DFT results

Within MACE-MPA-0+D3(BJ) (machine-learned potential), orthorhombic YSc<sub>2</sub>In<sub>2</sub>N<sub>5</sub> (No. 71) is found to have a min. optical phonon freq. at Γ (imag. as negative) of 99.05 cm-1.
Within r²SCAN, trigonal MgCdZnTe<sub>3</sub> (No. 156) is found to have a calculated minimum direct band gap of 1.550 eV.
Within PET-MAD-S 1.6+D3(BJ) (machine-learned potential), monoclinic ordered MoS<sub>1.25</sub>Te<sub>0.75</sub> (No. 6) is found to have a V/N of 20.7 A^3/atom.
orthorhombic GaC<sub>2</sub>N (No. 17) was studied in SevenNet-0 (machine-learned potential) (remark: doubtful: it relaxed to a cell whose proportions differ from the given one's by over 8%), where its θ<sub>D</sub> from elastic constants equals 805.9 K.
Within PBE, a two-dimensional (2D) nanosheet of ZnCu<sub>2</sub>O<sub>3</sub> is found to have an electron work function of 4.69 eV.
trigonal In<sub>2</sub>GaP<sub>2</sub>As (No. 156) was studied in r²SCAN, where its C33 equals 141.4 GPa, its C44 equals 31.84 GPa, its Poisson's ratio (Hill) equals 0.273, its Vickers hardness predicted by an empirical model equals 5.541 GPa, its longitudinal acoustic velocity (polycrystalline average) equals 4.911 km s⁻¹ and its transverse elastic wave velocity in the polycrystal equals 2.743 km s⁻¹.
cubic InMnF<sub>4</sub> (No. 215) was studied in PBEsol, where its lattice parameter a equals 4.766 Å, its volumetric mass density equals 3.771 g/cm^3 and its mean nearest-neighbour distance equals 1.989 Å.
Within PBEsol, a two-dimensional (2D) nanosheet of Al<sub>4</sub>TeSe<sub>2</sub>S (uniaxial strain of +4% in the sheet plane, transverse to the shortest primitive vector) is found to have a resulting in-plane strain in the transverse direction of -0.803 %.
Within r²SCAN, tetragonal AgBiO<sub>2</sub> (No. 99) (remark: doubtful: it includes the strain energy of another functional's geometry) is found to have a formation energy from the elements of -0.69 eV atom⁻¹.
Within HSE06@PBE, rhombohedral ordered GeSe<sub>0.5</sub>Te<sub>0.5</sub> (No. 166) is found to have a calculated E<sub>gap</sub> of 0.44 eV.
Within PBE+D3(BJ), Cu4C2N3F3 (P-62m) (remark: doubtful) is found to have a density of states N(E) averaged over approximately E<sub>F</sub> ± 0.4 eV of 0.517 states/eV per atom.
Within GW (G0W0@PBEsol), cubic perovskite lanthanum aluminate (+1.5% isotropic strain within the (110) plane) is found to have a calculated E<sub>gap</sub> of 4.73 eV. Experiment gives unstrained LaAlO3 (perovskite) a band gap of 5.6 eV (d-state bandgap).
Within optB88-vdW, hexagonal SbBN<sub>2</sub> (No. 187) is found to have a formation energy from the elements of 1.47 eV atom⁻¹.
Within PBE, tetragonal ScTa (No. 123) is found to have a density of states N(E) averaged over approximately E<sub>F</sub> ± 0.2 eV of 1.306 states/eV per atom.
Within r2SCAN+rVV10, hexagonal boron nitride (BN) (No. 187) (+0.8% isotropic strain within the (0001) plane) is found to have a calculated E<sub>gap</sub> of 4.82 eV. As measured, unstrained BN (P-6m2) has an optical gap of 6.04 eV (deep-UV cryogenic micro-photoluminescence of the exciton).
hexagonal lutetium oxide (+0.75% isotropic strain within the (0001) plane) was studied in PBE, where its calculated E<sub>gap</sub> equals 3.89 eV. As measured, unstrained Lu2O3 (Ia-3) has a band gap of 5.5 eV (optical edge).
indium phosphide (InP) (+1.2% isotropic strain within the (110) plane) was studied in LDA, where its V/N equals 25.1 A^3/atom. Experimentally, unstrained InP (F-43m) has a volume of 25.41 Å³/atom (diffraction).
A two-dimensional (2D) nanosheet of Bi<sub>2</sub>Te<sub>2</sub>Se (+1% in-plane biaxial strain) was studied in PBEsol, where its mean nearest-neighbour distance equals 3.046 Å, its geometric thickness (center to center of the outermost atoms) equals 7.128 Å, its shortest center-to-vertex distance in the Bi coordination polyhedron equals 3.037 Å and its first-shell Bi bond distance (max.) equals 3.080 Å.
rhombohedral scandium oxide (Sc<sub>2</sub>O<sub>3</sub>) (No. 167) was studied in LDA (remark: without LO-TO splitting), where its highest phonon wavenumber at q = 0 (without LO–TO splitting) equals 655 cm-1. Experimentally, Sc2O3 (Ia-3) has a highest zone-centre phonon of 669 cm⁻¹ (powder, Raman).
Within PBE, tetragonal Pb<sub>2</sub>ZrNbO<sub>6</sub> (No. 123) (uniaxial [001] strain of -0.75%) (remark: doubtful) is found to have an E<sub>strained</sub> − E<sub>unstrained</sub> of 0.755 meV atom⁻¹.
monoclinic ordered GaP<sub>0.875</sub>As<sub>0.125</sub> (No. 8) was studied in PBE+D3, where its directionally averaged hole effective mass (harmonic mean) equals 0.212 m₀.
Within PBEsol, a sheet of MoSe2 (-0.5% biaxial strain in its plane) (remark: without LO-TO splitting) is found to have a highest phonon wavenumber at q = 0 (without LO–TO splitting) of 357 cm-1.
monoclinic CoNiI<sub>4</sub> (No. 12) (biaxially strained by +3% in the (100) plane, cell otherwise fixed) was studied in vdW-DF-C09, where its density of states N(E) averaged over approximately E<sub>F</sub> ± 0.2 eV equals 0.945 states/eV per atom, its degree of spin polarisation around E<sub>F</sub> equals 24.09 % and its maximum site-projected spin moment equals 1.171 μ_B.
tetragonal Ba<sub>2</sub>GaTaO<sub>6</sub> (No. 123) was studied in PBEsol, where its lattice parameter a equals 4.008 Å, its lattice constant c equals 8.151 Å, its volumetric mass density equals 7.878 g/cm^3, its mean nearest-neighbour distance equals 2.134 Å and its shortest center-to-vertex distance in the Ga coordination polyhedron equals 2.004 Å.
Within rev-vdW-DF2, trigonal YGe<sub>2</sub>InTe<sub>5</sub> (No. 156) (-3% isotropic strain within the (0001) plane) is found to have a lattice parameter a of 4.147 Å, a lattice constant c of 17.53 Å, a volumetric mass density of 6.280 g/cm^3, a mean nearest-neighbour distance of 2.926 Å, a shortest center-to-vertex distance in the Te coordination polyhedron of 2.847 Å and a first-shell Te bond distance (max.) of 3.192 Å.
SrNbO3 (P4/mbm) (+0.8% uniaxial strain along [001]) was studied in LDA, where its lattice parameter a equals 5.590 Å, its lattice constant c equals 4.043 Å, its volumetric mass density equals 6.008 g/cm^3, its mean nearest-neighbour distance equals 2.129 Å, its shortest center-to-vertex distance in the Nb coordination polyhedron equals 1.999 Å and its first-shell Nb bond distance (max.) equals 2.021 Å.
Within LDA, langasite-type Ba<sub>3</sub>Ga<sub>3</sub>Si<sub>2</sub>NbO<sub>14</sub> is found to have a formation energy from the elements of -2.99 eV atom⁻¹.
Within PBEsol, tetragonal AlFeCo<sub>2</sub> (No. 123) is found to have a volumetric mass density of 7.491 g/cm^3, a mean nearest-neighbour distance of 2.436 Å, a lattice parameter a of 3.942 Å, a lattice constant c of 2.863 Å and a ⟨d⟩ from the Al site to its 8 NNs of 2.436 Å.
A two-dimensional (2D) nanosheet of HfVSe<sub>2</sub>Te<sub>2</sub> was studied in r²SCAN (remark: doubtful), where its electron work function equals 5.49 eV.
Within SCAN, monoclinic Hf<sub>2</sub>ZrTiO<sub>8</sub> (No. 3) (remark: doubtful) is found to have a directionally averaged hole effective mass (harmonic mean) of 2.773 m₀.
Within PET-OMAD-S (machine-learned potential), MgZn2O3 (Cm) is found to have a V/N of 11.8 A^3/atom.
tetragonal Mg<sub>3</sub>Ga<sub>2</sub>O<sub>5</sub>Cl<sub>2</sub> (No. 139) was studied in PBE+D3(BJ), where its formation energy from the elements equals -1.86 eV atom⁻¹.